DFT results

[r2SCAN] Heusler Rh2CuSn in Fm-3m: E_form = -0.36 eV per atom
[HSE06] ZnHg2CdTe4 in I-4: E_form = -0.44 eV per atom
[PBEsol] In3P2As in P-3m1, under uniaxial strain of -1% in the [0001] direction: ρ(300 K) = 28.2 μΩ cm
[PET-OMat-S (machine-learned potential)] Pt3Ta4 in P6/mmm: GH = 122.3 GPa, E_Hill = 312.2 GPa, elastic stiffness coefficient c11 = 451.5 GPa, elastic stiffness coefficient c12 = 159.4 GPa, elastic stiffness coefficient c13 = 90.43 GPa, elastic stiffness coefficient c33 = 513.1 GPa
[r2SCAN] LiLaOSe in P4/nmm: E_form = -2.69 eV per atom
[PBEsol] CuLaMgP2 in P3m1: elastic-constant Debye temperature TD = 374.4 K
[PBEsol] Ru2BaGeP in I4mm: E_form = -0.73 eV per atom
[GFN1-xTB (tight binding)] Al6As5Sb in P3m1, -1.5% biaxial strain parallel to (0001): V/N = 21.8 Å^3/atom
[PBEsol] Nb2SrBa3O9 in P-3m1, +2.4% biaxial strain parallel to (0001): V/N = 15.7 Å^3/atom; vs measured: unstrained Nb2SrBa3O9 (P63/mmc): volume 16.33 Å³/atom (diffraction)
[HSE06] YScSb in P4/nmm: DOS within ~0.4 eV of EF = 0.620 states/eV per atom
[SevenNet-0 (machine-learned potential)] FeCr2S4 in C2/m, -2.4% biaxial strain in the (001) plane, other dimensions held (remark: without LO-TO splitting): ω_max(Γ) = 450 1/cm; vs measured: unstrained FeCr2S4 (cubic spinel, Fd-3m): highest zone-centre phonon 380 cm⁻¹ (single crystal, FIR reflectivity)
[r2SCAN] Ruddlesden-Popper MnSr2O4, +2.4% biaxial strain parallel to (100) (remark: not the ground state): c = 12.76 Å, density = 5.254 g/cm^3, average nearest-neighbor distance ⟨dNN⟩ = 2.115 Å, d_min(Sr–first shell) = 2.606 Å, longest center-to-vertex distance in the Sr coordination polyhedron = 2.704 Å, lattice strain Δd/d0 of the (100) planes = -1.151 %; vs measured: unstrained MnSr2O4 (K2MgF4 type, I4/mmm): a = 3.79, c = 12.43 Å
[WC] Al2NP in Pmc21, under uniaxial strain of -3% in the [010] direction: V/N = 14.7 Å^3/atom
[PET-OMat-S (machine-learned potential)] PtNb3Ta in Cm: polycrystalline transverse sound velocity = 2.219 km s⁻¹, elastic-constant Debye temperature TD = 285.3 K
[HISS] dicobalt silicide (Co2Si) in Fm-3m: calculated bandgap = 0.00 eV; vs measured: Co2Si (Pnma): band gap 0 eV (metallic, no gap)
[r2SCAN] W2TaTi2N5 in P3m1: ρ(300 K) = 68.5 μΩ cm
[PBEsol] η-Sn4Au in Ccce, +0.8% biaxial strain parallel to (010): V/N = 25.0 Å^3/atom; vs measured: unstrained Sn4Au (Aea2): volume 24.84 Å³/atom (diffraction)
[r2SCAN] ZnMgO2 in P-3m1, under uniaxial strain of +1% in the [0001] direction: κl,avg (300 K) = 6.888 W m-1 K-1, κL (⊥ c, 300 K) = 8.251 W m-1 K-1, c-axis lattice thermal conductivity at room temperature = 4.161 W m-1 K-1, directionally averaged lattice thermal conductivity at room temperature without isotope scattering = 7.043 W m-1 K-1
[PBEsol] RbInS2 in R-3m: elastic stiffness coefficient c13 = 28.06 GPa, elastic stiffness coefficient c33 = 84.13 GPa, elastic stiffness coefficient c44 = 24.76 GPa, VRH Poisson's ratio = 0.286, longitudinal sound velocity vl (polycrystalline) = 4.238 km s⁻¹, polycrystalline transverse sound velocity = 2.321 km s⁻¹
[MACE-MPA-0 (machine-learned potential)] PdSn2 in Fm-3m: E_form = -0.39 eV per atom; vs measured: PdSn2 (I41/acd): formation enthalpy -150 kJ/mol, or -0.518 eV per atom (at 300 K, by direct drop calorimetry)
[LDA] NaRbTeBr4Cl2 in C2: V/N = 33.4 Å^3/atom
[PET-OMAD-S (machine-learned potential)] BiCuHfS4 in Imma (remark: without LO-TO splitting): ω_max(Γ) = 339 1/cm
[HISS+SOC] InLiRbCsH6 in P3m1, -1.6% biaxial strain parallel to (0001): calculated smallest valence-to-conduction band gap at the same k-point = 3.171 eV
[r2SCAN] AlGaCaTe4 in P4/nbm: lowest optical-branch frequency at the BZ center (negative for an imaginary mode) = 45.10 1/cm